Calculated properties

Cd₂OSe (R3̄m)
functional: GGA-PBEsol
atomic volume: 17.4 Å^3/atom

Ti₂NbC₂N (I4mm)
functional: PET-OMat-S (machine-learned potential)
E_f: -1.06 eV per atom

tetragonal perovskite SRO (I4/mcm), uniaxial strain ∥ [100]: -0.75%
functional: PET-OMat-S (machine-learned potential)
atomic volume: 12.4 Å^3/atom
observed: unstrained SrRuO3 (Pnma): volume 12.08 Å³/atom (diffraction)

CdZrH₆ (R3̄m)
functional: GGA-PBEsol
calculated bandgap energy: 0.00 eV

hcp Hf (P63/mmc)
functional: GGA-PBEsol
atomic volume: 21.7 Å^3/atom
observed: volume 22.35 Å³/atom (diffraction)

CsCl-type iron monoaluminide, (001) in-plane biaxial strain of -0.8%
functional: GGA-PBE
atomic volume: 11.8 Å^3/atom
observed: unstrained FeAl (Pm-3m): volume 12.32 Å³/atom (diffraction)

Mo₂S₂SeTe (P3m1), (0001) in-plane biaxial strain of +3%
functional: PBE+D3(BJ)
remark: without LO-TO splitting
highest Γ-point phonon frequency: 414 1/cm

Hf₂SnGeO₈ (Immm), (001) in-plane biaxial strain of -0.8%
functional: GGA-PBE
longest Sn–X distance (X = first-shell neighbor): 2.113 Å
strain component in the direction normal to (001): 0.205 %

TaSiC2 (R3m)
functional: GGA-PBE
E_f: 0.08 eV per atom

Zr₄Cr₃N₇ (C2/m), uniaxial strain ∥ [100]: -2%
functional: MACE-MPA-0 (machine-learned potential)
strain energy Es: 4.384 meV per atom
σ (uniaxial, tension positive): -6.612 GPa

BaAl₂HfO₆ (R32)
functional: DFT-LDA
calculated smallest direct gap: 3.269 eV

Cu₃TeS₃Cl (R3m), (112̄0) in-plane biaxial strain of +0.5%
functional: GGA-PBE
calculated bandgap energy: 0.69 eV

AlTaO4 (P-4m2)
functional: GGA-PBE
atomic volume: 10.1 Å^3/atom
observed: AlTaO4 (C2/m): volume 11.73 Å³/atom (diffraction)

MnFe₂Ni₉ (P3̄m1), (0001) in-plane biaxial strain of +0.75%
functional: SevenNet-0 (machine-learned potential)
atomic volume: 11.2 Å^3/atom

tungsten dioxide (P6₃/mmc)
functional: rev-vdW-DF2
calculated smallest direct gap: 1.592 eV

TaMoCo4Ni2 (Amm2), -0.8% biaxial strain in the (010) plane
functional: DFT-LDA
longest Ni–X distance (X = first-shell neighbor): 2.600 Å
strain component in the direction normal to (010): 0.685 %